DFT results

AM05 run on Ti2P [P-62m] finished: average DOS within approximately ±0.2 eV of the Fermi level = 0.849 states/eV per atom
GW (G0W0@PBEsol) run on 4H-SiC, at p = 5 GPa finished: calculated band gap = 3.08 eV [experiment: SiC (4H polytype, P63mc) at ambient pressure: band gap 3.26 eV]
PBE+rVV10L run on 1T-HfSe2 [P-3m1], +2% biaxial strain in the (0001) plane finished: ΔE vs. the undeformed cell = 8.130 meV atom⁻¹, mean in-plane normal stress in the tension-positive convention = 2.486 GPa
MACE-MPA-0 (machine-learned potential) run on NiPd3Ge4 [Pm], +2.4% biaxial strain in the (001) plane, other dimensions held finished: ΔE vs. the undeformed cell = 13.34 meV atom⁻¹, mean in-plane normal stress in the tension-positive convention = 5.300 GPa
LDA run on rhombohedral TiBaO3 finished: calculated band gap = 2.54 eV [experiment: TiBaO3 (P4mm): band gap 3.25 eV]
PBE run on rhombohedral Sn2NiPtHf2 [R3m, no. 160], (0001) plane strained biaxially by +0.75% finished: calculated band gap = 0.63 eV
revTPSS run on rhombohedral NiGaO3 [R-3, no. 148] (remark: not the ground state; doubtful: it includes the strain energy of another functional's geometry) finished: ΔEf = -1.24 eV/atom
PBEsol run on rhombohedral InYO3 [R3c, no. 161] (remark: without LO-TO splitting) finished: ω_max(Γ) = 578 cm^-1 [experiment: InYO3 (P63cm): highest zone-centre phonon 611 cm⁻¹ (powder, 295 K, Raman)]
PBEsol run on tetragonal ZnMg3O4 [P4/mmm, no. 123] finished: average volume per atom = 9.5 Å3/atom
PBEsol run on hexagonal Pb2W [P6222, no. 180], (0001) plane strained biaxially by +2% finished: average volume per atom = 22.2 Å3/atom
r²SCAN run on SrGa2P2 [P63/mmc] finished: calculated band gap = 0.36 eV
PBE run on tetragonal SnFe2Er2 [P4/mbm, no. 127] finished: lattice parameter a = 7.019 angstrom, c-axis lattice parameter = 4.102 angstrom
r²SCAN run on rhombohedral Ni3PtSi4 [R3, no. 146] finished: average DOS within approximately ±0.2 eV of the Fermi level = 0.348 states/eV per atom
PW91 run on hexagonal ZrN [P63/mmc, no. 194] finished: average DOS within approximately ±0.2 eV of the Fermi level = 0.277 states/eV per atom
GFN1-xTB (tight binding) run on 4H-Ge [P63/mmc, no. 194], (10-10) plane strained biaxially by -1.5% finished: average volume per atom = 24.0 Å3/atom [experiment: unstrained Ge (Fd-3m): volume 22.63 Å³/atom (298 K, diffraction)]
PBE run on Ruddlesden-Popper Sr2SnO4 [I4/mmm], -2.4% biaxial strain in the (100) plane finished: calculated band gap = 3.22 eV [experiment: unstrained Sr2SnO4 (Cmce): optical gap 4.6 eV (roughly, at an unstated temperature, by optical absorption)]